HgBaGeSe<sub>4</sub> [Ama2], boron on the germanium site (BGe), 1 in 4 / GGA-PBE / theoretical widest band gap in the vicinity of the Fermi level 1.059 eV / theoretical HOMO-LUMO gap 0.108 eV [experimental value: undoped HgBaGeSe4 (Ama2): band gap = 2.49 eV (powder)]
GaIn<sub>2</sub>ScN<sub>4</sub> [P3m1] / HSE / theoretical widest band gap in the vicinity of the Fermi level 1.724 eV / theoretical HOMO-LUMO gap 1.724 eV
Ag<sub>2</sub>GeS<sub>3</sub> [Cm] / HSE06@PBE / theoretical widest band gap in the vicinity of the Fermi level 1.671 eV / theoretical HOMO-LUMO gap 1.671 eV [experimental value: Ag2GeS3 (Cmc21): band gap = 1.98 eV (optical absorption edge)]
calcium cyanamide (CaCN<sub>2</sub>) [R-3m] / HSE06@PBE / theoretical widest band gap in the vicinity of the Fermi level 4.757 eV / theoretical HOMO-LUMO gap 4.757 eV
HgZn4Te5 [I-4] / HSE06@PBE / theoretical widest band gap in the vicinity of the Fermi level 1.763 eV / theoretical HOMO-LUMO gap 1.763 eV
aluminium tantalate (AlTaO<sub>4</sub>) [C2/m] / HSEsol / theoretical widest band gap in the vicinity of the Fermi level 5.719 eV / theoretical HOMO-LUMO gap 5.719 eV
Zn2HgSeTe2 [P3m1], neutral Zn-on-Hg antisite, 24-atom cell / revPBE / theoretical widest band gap in the vicinity of the Fermi level 0.297 eV / theoretical HOMO-LUMO gap 0.297 eV
InSc<sub>2</sub>Y<sub>3</sub>N<sub>6</sub> [Pm] / PW91 / theoretical widest band gap in the vicinity of the Fermi level 0.601 eV / theoretical HOMO-LUMO gap 0.601 eV
α-Ga2O3 [R-3c] / HSE06@PBE / theoretical widest band gap in the vicinity of the Fermi level 3.999 eV / theoretical HOMO-LUMO gap 3.999 eV [experimental value: band gap = 5.1 eV (α, corundum)]
tungsten diselenide (WSe<sub>2</sub>) [P6<sub>3</sub>/mmc], neutral vacancy on the selenium sublattice (VSe), under -3% of biaxial strain in the (0001) plane, 24-atom cell / GFN1-xTB (tight binding) / theoretical widest band gap in the vicinity of the Fermi level 0.281 eV / theoretical HOMO-LUMO gap 0.281 eV [experimental value: undoped WSe2 (2H, P63/mmc): band gap = 1.2 eV]
Sb<sub>2</sub>Se<sub>2</sub>Te [R3m], neutral vacancy on the tellurium sublattice (VTe), under +2% of biaxial strain in the (0001) plane, 35-atom cell / PBE0@PBE / theoretical widest band gap in the vicinity of the Fermi level 1.119 eV / theoretical HOMO-LUMO gap 1.119 eV
ZrHf<sub>2</sub>S<sub>2</sub>Se<sub>4</sub> [P3m1] / GGA-PBE / theoretical widest band gap in the vicinity of the Fermi level 0.261 eV / theoretical HOMO-LUMO gap 0.261 eV
ScSbSTe<sub>2</sub>, germanium on the antimony site (GeSb) in a sheet, 25% Ge / GGA-PBEsol / theoretical widest band gap in the vicinity of the Fermi level 0.879 eV / theoretical HOMO-LUMO gap 0.000 eV
LiF2H [R-3m], Cd substituting for Li, 1 in 16 / SCAN / theoretical widest band gap in the vicinity of the Fermi level 5.050 eV / theoretical HOMO-LUMO gap 0.900 eV
LiH [R-3m], under -2.4% of biaxial strain in the (111) plane / GGA-PBE / theoretical widest band gap in the vicinity of the Fermi level 2.948 eV / theoretical HOMO-LUMO gap 2.948 eV
tungsten telluride (WTe<sub>2</sub>), arsenic on the tellurium site (AsTe) in a sheet, 1 in 24 / GGA-PBE / theoretical widest band gap in the vicinity of the Fermi level 1.188 eV / theoretical HOMO-LUMO gap 0.000 eV